Simulation summary

VMoO5 (P4/n) by DFT-HSE06 (remark: in its own antiferromagnetic order) → magnetic moment per atom 0.00 μB per atom
rock-salt CoO by r2SCAN+rVV10 (remark: in its own antiferromagnetic order) → magnetic moment per atom 0.00 μB per atom
CoGa$_3$ (P4$_2$/mnm) by BEEF-vdW → magnetic moment per atom 0.00 μB per atom
BiMn$_2$O$_5$ (Pbam) by r2SCAN0 (remark: in its own antiferromagnetic order) → magnetic moment per atom 0.00 μB per atom
A15 Nb$_3$Al by HSEsol → magnetic moment per atom 0.00 μB per atom
spinel HgCr$_2$S$_4$ by optB86b-vdW → magnetic moment per atom 0.86 μB per atom; vs experimental value: saturation moment per atom = 0.8571 μB (2 K, SQUID magnetometry)
MoI$_2$ (Cmce) by DFT-PBE (remark: it relaxed far from the starting structure) → magnetic moment per atom 0.00 μB per atom
dhcp La by DFT (LDA) → magnetic moment per atom 0.00 μB per atom
La$_5$Si$_3$ (I4/mcm) by r2SCAN+D3 → magnetic moment per atom 0.11 μB per atom
pyrite CoS$_2$ by HSE06+D3 → magnetic moment per atom 0.33 μB per atom; vs experimental value: saturation moment per atom = 0.3167 μB (cubic pyrite, single crystal, 2 K, SQUID magnetometry)
CsMnBr$_3$ (P6$_3$/mmc) by DFT (LDA) (remark: in its own antiferromagnetic order) → magnetic moment per atom 0.00 μB per atom
MoPt2-type VPt$_2$ by revTPSS → magnetic moment per atom 0.00 μB per atom
inverse spinel NiFe$_2$O$_4$ (Imma) by r2SCAN+D4 → magnetic moment per atom 0.29 μB per atom; vs experimental value: NiFe2O4 (spinel, Fd-3m): saturation moment per atom = 0.327 μB (0 K, slowly cooled)
Ce$_3$Pd$_3$Bi$_4$ (I$\bar{4}$3d) by LAK → magnetic moment per atom 0.00 μB per atom
spinel MnCr2S4 (Fd-3m) by BEEF-vdW → magnetic moment per atom 0.86 μB per atom; vs experimental value: saturation moment per atom = 0.1857 μB (powder, 4.2 K, magnetisation)
B19 TiPd (Pmma) by optB88-vdW → magnetic moment per atom 0.00 μB per atom